Calculated properties

MACE-MPA-0 (machine-learned potential) gives CoFe (Cmme) a cell volume per atom of 11.6 Å³/atom. In the lab, CoFe (Pm-3m) shows a volume of 11.66 Å³/atom (diffraction).
DFT-PBEsol predicts that a neutral Ge antisite on the Ta site (10-fold site) in Ta3Ge2Si4 (C2) (27-atom host supercell) has a N(E) within ~0.4 eV of EF of 0.324 states/eV per atom.
DFT-r2SCAN predicts that a neutral Zn antisite on the Cu site in CuZnS2 (P-4m2) (32-atom cell, chemical potentials of the pure elements) has a formation energy E_f of -1.39 eV.
DFT-PBEsol predicts that BaSr3Al2Nb2O12 (I4mm) has a highest phonon frequency at q = 0 for the cell used in the calculation of 919.0 1/cm.
DFT (LDA) predicts that a two-dimensional (2D) nanosheet of Ge2SeS has an ionization potential (IP) of 4.53 eV.
DFT-r2SCAN gives Hg2PbSnS4 (Cmmm) a N(E) within ~0.4 eV of EF of 0.232 states/eV per atom and a highest phonon frequency at q = 0 for the cell used in the calculation of 241.4 1/cm.
DFT-PBEsol gives Cs3Cu2AuZr3N6 (C222) (remark: doubtful: the cell and its end members may not have kept one structure) an excess enthalpy over a mechanical mixture of P-4m2 CsCuZrN2 and P-4m2 CsAuZrN2 of -6.616 meV atom⁻¹.
DFT-PBEsol predicts that BaSrZrTiO6 (F-43m) (remark: doubtful) has an orientationally averaged effective hole mass (harmonic average) of 1.191 mₑ.
DFT-PBE predicts that PdNi (R-3m) has a magnetic moment per atom of 0.54 Bohr magnetons per atom.
DFT-PBEsol predicts that the (10-10) face of 4H-silver (9.9 Å thick film) has a vacuum work function of 4.49 eV. When Ag (Fm-3m) is measured, the work function is 4.3 eV (approximate).
HSE06@PBE gives the (10-10) face of wurtzite boron nitride (11.1 Å thick film) a theoretical Eg of 5.29 eV. In experiments on bulk BN (phase not stated), the band gap is 6.4 eV (300 K, indirect).
DFT-r2SCAN gives substitutional Co on the Fe site in marcasite iron ditelluride (x_Co = 25%) a N(E) within ~0.4 eV of EF of 0.543 states/eV per atom.
r2SCAN+rVV10 gives substitutional O on the N site (site 1 of 6) in InGaAl4N6 (Cm) (on 1 of 24 sublattice sites) a substitutional energy of -0.47 eV.
PET-OMat-S (machine-learned potential) gives the (110) surface of Ni2MnFe (P4/mmm) (3.7 Å film) a surface energy of 2.12 J/m².
DFT-PBEsol predicts that the (110) surface of RuRh2CoAl4 (P4mm) (4.2 Å film) has a mean nearest-neighbour distance of 2.491 Å, a height difference between the highest and lowest nuclei in the film of 2.182 Å and a min. internuclear distance of 2.410 Å.
DFT (LDA) gives a two-dimensional (2D) nanosheet of 3R-molybdenum diselenide (R3m) (4-layer slab) (remark: doubtful) an ionization potential (IP) of 5.26 eV.
DFT-r2SCAN gives a neutral missing K atom in KCdSb (P4/nmm) (48-atom host supercell) a theoretical occupied-unoccupied gap of 0.000 eV.
HSE06@PBE predicts that the (010) face of InGa2N3 (Imm2) (15.0 Å thick film) has a theoretical Eg of 1.67 eV.
PBE+D3(BJ) gives a sheet of ZrTiSn2Se8 (P2/m) (1 layer) a mean nearest-neighbour distance of 2.646 Å, a distance between the outermost atomic planes of 3.329 Å, a unit cell dimension a of 3.676 Å and a length of lattice vector b of 13.23 Å.
PBE+D3(BJ) gives a neutral missing Hf atom in Hf2ZrS6 (P-3m1) (36-atom host supercell) a mean radial shift ⟨Δr⟩ of the defect's first neighbours (negative if inward) of -0.018 Å and a largest displacement of a host atom of 0.063 Å.
HSE06@PBE gives a two-dimensional (2D) nanosheet of MoSTe (Cm) (layer number N = 1) (remark: doubtful) an ionization potential (IP) of 5.03 eV.
SevenNet-l3i5 (machine-learned potential) gives substitutional Pb on the In site in InAlO2 (P6_3/mmc) (on 1 of 8 sublattice sites) a substitutional energy of 0.62 eV.
r2SCAN+D4 gives the (0001) surface of alpha-quartz SiO2 (P3221) (11.0 Å film) an ionization potential (IP) of 8.73 eV. Measurements on SiO2 (amorphous) find an ionisation energy of 9.4 eV.
RPBE predicts that the (11-20) surface of CaPbTe2 (R-3m) (4.5 Å film) has an ionization potential (IP) of 5.00 eV.
LDA (VWN) gives the (11-20) face of ThAl2 (P6/mmm) (11.0 Å thick film) (remark: doubtful: it includes the strain energy of another functional's geometry) a surface energy of 1.66 J/m².
MACE-MPA-0 (machine-learned potential) predicts that europium digermanide (P6/mmm) has a cell volume per atom of 24.3 Å³/atom.
DFT-PBEsol gives the (010) face of nickel trialuminide (C2/m) (8.3 Å thick film) a mean nearest-neighbour distance of 2.531 Å, a height difference between the highest and lowest nuclei in the film of 7.191 Å and a min. internuclear distance of 2.400 Å.
DFT-PBEsol predicts that the (11-20) face of AuAgAl (R3m) (5.9 Å thick film) has a vacuum work function of 4.38 eV.
PBE0@PBE gives the (010) face of tantalum pentoxide (Cmmm) (19.5 Å thick film) a theoretical Eg of 3.44 eV. In experiments on bulk Ta2O5 (phase not stated), the band gap is 3.9 eV.
PBE+D3(BJ) predicts that a two-dimensional (2D) nanosheet of VPBr (P6_3mc) (2-layer slab) (remark: doubtful) has a vacuum work function of 5.25 eV.
PBE+D3(BJ) gives substitutional Re on the Mo site (site 3 of 3) in WMo3S7Se (P3m1) (x_Re = 16.7%) (remark: doubtful) a total magnetic moment per cell of 0.438 μ_B and a largest local spin magnetic moment μ_spin of 0.395 μ_B.
DFT (LDA) predicts that BaGa5 (P6/mmm) has a heat of formation of -0.34 eV atom⁻¹.